With BLYP, we obtain for a film with its surfaces parallel to the (110) planes of InP (around 8 angstroms thick, outermost phosphorus swapped out for antimony) an ionization energy of 3.87 eV.
Calculations on an isolated sheet of In3GaSe3S in Pm, No. 6 (1 ML) with HSE06@PBE yield an ionization energy of 6.49 eV.
Calculations on an isolated sheet of SnGeSe4 in C2/m, No. 12 (2L) with r2SCAN+rVV10 yield an ionization energy of 6.04 eV.
Calculations on a (010)-oriented surface of Sc3In2N5 in Immm, No. 71 (d_slab = 9.1 Å) with DFT-PBEsol yield an ionization energy of 4.12 eV.
Calculations on a (010)-oriented surface of HfSnO4 in Cmmm, No. 65 (d_slab = 13.6 Å) with DFT-PBE yield an ionization energy of 7.31 eV.
Calculations on a (100)-oriented surface of InCu3O2 in P2, No. 3 (d_slab = 4.6 Å) with DFT-PBE yield an ionization energy of 4.36 eV.
Calculations on a (11-20)-oriented surface of In2PAs in P3m1, No. 156 (d_slab = 6.3 Å) with HSE06@PBE yield an ionization energy of 5.70 eV.
Calculations on the (100) surface of LuCrO3 in Pnma (5.5 Å film) with DFT-PBEsol (remark: not the ground state) yield an ionization energy of 4.00 eV.
Calculations on a (100)-oriented surface of Ga2AlAs3 in Imm2, No. 44 (d_slab = 4.1 Å) with HSE06@PBE yield an ionization energy of 5.78 eV.
Calculations on an isolated sheet of rhombohedral Bi2Se3 (2L) with PBE+D3(BJ) yield an ionization energy of 5.59 eV.
Calculations on an isolated sheet of CdI2-type PtO2 (1 ML) with DFT (LDA) yield an ionization energy of 7.10 eV.
Calculations on an isolated sheet of Hf2ZrS6 in R-3, No. 148 (1 ML) with PBE+D3(BJ) yield an ionization energy of 6.35 eV.
Calculations on a film with its surfaces parallel to the (100) planes of GaAlO3 (slab thickness of about 12 Å, indexed in the ordered cell, Al atoms nearest the surface replaced with In) with HSE06@PBE yield an ionization energy of 7.77 eV.
Calculations on a (100)-oriented surface of AlTaO4 in C2/m, No. 12 (d_slab = 5.8 Å) with DFT-PBEsol yield an ionization energy of 7.68 eV.
Calculations on a sheet of InGaSe2 with DFT-HSE06 (remark: doubtful) yield an ionization energy of 6.56 eV.
Calculations on a (11-20)-oriented surface of Ga2NAs in P3m1, No. 156 (d_slab = 5.4 Å) with PBE+D3(BJ) yield an ionization energy of 5.07 eV.
With HSE06@PBE, we obtain for a (110)-oriented surface of zinc-blende GaAs (d_slab = 12.2 Å) an ionization energy of 5.27 eV. In the lab, it shows an ionisation energy of 5.47 eV ((110) face).
Calculations on a (11-20)-oriented surface of Al3PAs2 in P3m1, No. 156 (d_slab = 4.0 Å) with DFT-r2SCAN yield an ionization energy of 6.07 eV.
Calculations on the (001) surface of rock-salt GaN in Fm-3m (8.5 Å film) with r2SCAN+D3(BJ) yield an ionization energy of 4.90 eV. When GaN (P63mc) is measured, the ionisation energy is 7.5 eV (p-type; sum of electron affinity and band gap).
With DFT-PBE, we obtain for a (11-20)-oriented surface of SiGe in P3m1, No. 156 (5.9 Å layer with hydrogen surface passivation) an ionization energy of 4.76 eV.
Calculations on a (010)-oriented surface of sinoite (Si2N2O) (d_slab = 11.1 Å) with HSE06@PBE yield an ionization energy of 7.52 eV.
With DFT-PBE, we obtain for a (110)-oriented surface of chalcopyrite CuGaS2 in I-42d, No. 122 (d_slab = 5.7 Å) an ionization energy of 5.51 eV.
Calculations on an isolated sheet of TiSn2S3Se3 with DFT-PBE (remark: doubtful) yield an ionization energy of 5.88 eV.
With rev-vdW-DF2, we obtain for a sheet of α-SnSe in Pnma (1 layer) an ionization energy of 4.49 eV. Experiment gives SnSe (orthorhombic (GeS-type, Pnma)) an ionisation energy of 4.92 eV ((100) face, XPS secondary cut-off).
With WC, we obtain for an isolated sheet of Hg2AsI in R3m, No. 160 (3L) (remark: doubtful) an ionization energy of 3.85 eV.
Calculations on the (110) surface of fluorite CdF2 in Fm-3m (7.7 Å film) with DFT-PBEsol yield an ionization energy of 7.49 eV. When CdF2 (Fm-3m) is measured, the ionisation energy is 11.7 eV (photoemission threshold, Ar-sputtered and annealed surface, UPS).
With HSE06@PBE, we obtain for a (11-20)-oriented surface of ilmenite LiNbO3 (d_slab = 10.4 Å) an ionization energy of 8.28 eV.
With DFT-PBE, we obtain for a (001)-oriented surface of SnSiGe2 in C2/m, No. 12 (21.3 Å layer with hydrogen surface passivation) an ionization energy of 4.41 eV.
With DFT-PBEsol, we obtain for an isolated sheet of α-GeSe (1 ML) an ionization energy of 4.56 eV. In the lab, GeSe (orthorhombic (GeS-type, Pnma)) shows an ionisation energy of 5.47 eV (photoemission).
With TPSS, we obtain for a (110)-oriented surface of zinc-blende GaSb (d_slab = 13.2 Å) an ionization energy of 4.48 eV. In experiments on the (110) surface of GaSb (F-43m), the ionisation energy is 4.76 eV (single crystal, (110) face, photoelectric threshold).
With DFT-HSE06, we obtain for a (110)-oriented surface of SiCO4 in C2221, No. 20 (d_slab = 4.5 Å) an ionization energy of 9.99 eV.
With DFT-r2SCAN, we obtain for a (11-20)-oriented surface of In3NPAs in P3m1, No. 156 (d_slab = 7.9 Å) an ionization energy of 5.30 eV.